First-principles data

Compound  Space group  System  Method  Remark  Result  lab value
Nb3ScYC4  Cm  +2.4% biaxial strain parallel to (001), zero out-of-plane strain  r2SCAN  -  density of states within about 0.2 eV of the Fermi level 0.346 states/eV per atom; energy relative to the unstrained cell 22.57 meV/atom; mean in-plane stress, positive in tension 10.43 GPa  -
Sn2Fe3  R-3m  at 1.5 GPa  mBEEF  -  density of states within about 0.2 eV of the Fermi level 0.422 states/eV per atom; spin polarisation near the Fermi level -1.54 %; largest spin moment on one atom 2.369 μB  Sn2Fe3 (R-3m) at ambient pressure: ordered moment = 2.1 μB (single crystal, for Fe, 5 K, saturation magnetization per Fe)
PuIr3B2  P6/mmm  -  r2SCAN  -  density of states within about 0.2 eV of the Fermi level 0.384 states/eV per atom; spin polarisation near the Fermi level 64.71 %; largest spin moment on one atom 4.935 μB  -
Sn2Zn2Sr3  Immm  -1.5% biaxial strain parallel to (001)  r2SCAN  -  density of states within about 0.2 eV of the Fermi level 0.454 states/eV per atom; energy relative to the unstrained cell 4.085 meV/atom; mean in-plane stress, positive in tension -1.257 GPa  -
Au2SnP2  P-3m1  -  MS-B86bl  -  density of states within about 0.2 eV of the Fermi level 0.450 states/eV per atom  -
Ga2AuRh4Fe  P4/mmm  -3% biaxial strain parallel to (001)  PBEsol  -  density of states within about 0.2 eV of the Fermi level 0.691 states/eV per atom; spin polarisation near the Fermi level 15.77 %; largest spin moment on one atom 2.959 μB; magnetocrystalline anisotropy (positive for an easy axis) 0.143 meV/atom; magnetocrystalline anisotropy per volume (positive for an easy axis) 1.679 MJ/m³; orbital moment of the most magnetic element 0.070 μB  -
HfAgSiAs  P4/nmm  -  r2SCAN  -  density of states within about 0.2 eV of the Fermi level 0.188 states/eV per atom  -
Hf2CSe  P63/mmc  -  r2SCAN  -  density of states within about 0.2 eV of the Fermi level 0.166 states/eV per atom  -
Fe6InSi  R-3m  on the lattice of Fe6AlSi  r2SCAN  -  density of states within about 0.2 eV of the Fermi level 0.691 states/eV per atom; spin polarisation near the Fermi level -44.76 %; largest spin moment on one atom 2.562 μB  -
Nb2Ru2C3  C2/m  +1% biaxial strain parallel to (010)  LDA  -  density of states within about 0.2 eV of the Fermi level 0.393 states/eV per atom  -
CdZrHfC  Amm2  [100], [010] shear strain component = +1.12%  r2SCAN  -  density of states within about 0.2 eV of the Fermi level 0.334 states/eV per atom; energy relative to the unstrained cell 0.665 meV/atom; shear stress 1.098 GPa  -
Co2Ta  Fd-3m  -  LDA  -  density of states within about 0.2 eV of the Fermi level 1.500 states/eV per atom; spin polarisation near the Fermi level -7.35 %; largest spin moment on one atom 0.183 μB  -
Nb  Im-3m  +5.4% shear strain between [110] and [001]  LDA+SOC  -  density of states within about 0.2 eV of the Fermi level 1.557 states/eV per atom; mean Fermi velocity 5.432 10⁵ m/s  -
Nb2PdSe6  C2/m  -1.5% biaxial strain parallel to (100)  OFR2  -  density of states within about 0.2 eV of the Fermi level 0.523 states/eV per atom  -
BiAu3O6  Cmmm  -  BEEF-vdW  -  density of states within about 0.2 eV of the Fermi level 0.580 states/eV per atom  -
Hf2OsIn  P4/mmm  -  r2SCAN  doubtful  density of states within about 0.2 eV of the Fermi level 0.632 states/eV per atom; mean Fermi velocity 3.178 10⁵ m/s  -
InCuLi2  F-43m  lattice parameters set to Li2AgIn values  LAK  -  density of states within about 0.2 eV of the Fermi level 0.330 states/eV per atom; mean Fermi velocity 10.16 10⁵ m/s  -
Hg2Mn2STe3  Pmmm  -  r2SCAN  -  density of states within about 0.2 eV of the Fermi level 0.287 states/eV per atom; spin polarisation near the Fermi level 32.89 %; largest spin moment on one atom 4.510 μB  -
Ni4AuFe2  Imm2  -  HSE06  -  density of states within about 0.2 eV of the Fermi level 0.310 states/eV per atom; spin polarisation near the Fermi level -38.57 %; largest spin moment on one atom 3.367 μB  -
LaAu  Pm-3m  -  PBEsol  -  density of states within about 0.2 eV of the Fermi level 0.918 states/eV per atom; mean Fermi velocity 5.769 10⁵ m/s; shear modulus (Hill average) 17.81 GPa; Young's modulus (Hill average) 49.55 GPa; energy relative to the Pnma structure 58.90 meV/atom; Poisson's ratio (Hill average) 0.391  -
Y4SeO2  R-3m  -  PBEsol  -  density of states within about 0.2 eV of the Fermi level 0.545 states/eV per atom; shear modulus (Hill average) 51.47 GPa; Young's modulus (Hill average) 131.2 GPa; elastic constant C11 177.9 GPa; elastic constant C12 53.48 GPa; elastic constant C13 60.58 GPa  -
Ni2PtSi4  R-3m  -  r2SCAN  -  density of states within about 0.2 eV of the Fermi level 0.252 states/eV per atom; shear modulus (Hill average) 73.67 GPa; Young's modulus (Hill average) 194.5 GPa; elastic constant C11 265.1 GPa; elastic constant C12 174.7 GPa; elastic constant C13 87.68 GPa  -
Cu3Co2Mo3  R32  lattice parameters set to Mo3Ir2Cu3 values  r²SCAN+rVV10  -  density of states within about 0.2 eV of the Fermi level 0.617 states/eV per atom; spin polarisation near the Fermi level -16.99 %; largest spin moment on one atom 1.455 μB  -
Fe5PtNi2  I4/mmm  -  PBEsol  -  density of states within about 0.2 eV of the Fermi level 0.921 states/eV per atom; spin polarisation near the Fermi level -52.86 %; largest spin moment on one atom 2.632 μB  -
MnSe  P63/mmc  -  SOGGA  not the ground state  density of states within about 0.2 eV of the Fermi level 0.803 states/eV per atom; mean Fermi velocity 3.911 10⁵ m/s; spin polarisation near the Fermi level -9.51 %; shear modulus (Hill average) 33.92 GPa; Young's modulus (Hill average) 82.30 GPa; elastic constant C11 83.76 GPa  -
CoNiAg  P3m1  on the lattice of CoNiCu  PBEsol  -  density of states within about 0.2 eV of the Fermi level 1.028 states/eV per atom; mean Fermi velocity 3.071 10⁵ m/s; spin polarisation near the Fermi level -69.55 %; largest spin moment on one atom 1.496 μB  -
Ag2HgSiSe3Te  Cm  +0.75% biaxial strain in the (010) plane  LDA  -  density of states within about 0.2 eV of the Fermi level 0.063 states/eV per atom  -
In2BPAs2  Imm2  -  LDA  -  density of states within about 0.2 eV of the Fermi level 0.073 states/eV per atom  -
anti-CdI2-type Ti2O  -  -  r2SCAN  -  density of states within about 0.2 eV of the Fermi level 0.322 states/eV per atom; mean Fermi velocity 4.238 10⁵ m/s  -
ScCo  Cmcm  -  MVS  -  density of states within about 0.2 eV of the Fermi level 0.888 states/eV per atom; mean Fermi velocity 1.725 10⁵ m/s  -
Ag3SCl2  Immm  -  PBEsol  -  density of states within about 0.2 eV of the Fermi level 0.375 states/eV per atom  -
Au2GdSi2  P4/nmm  -  HISS  -  density of states within about 0.2 eV of the Fermi level 0.215 states/eV per atom; spin polarisation near the Fermi level 4.55 %; largest spin moment on one atom 7.099 μB  -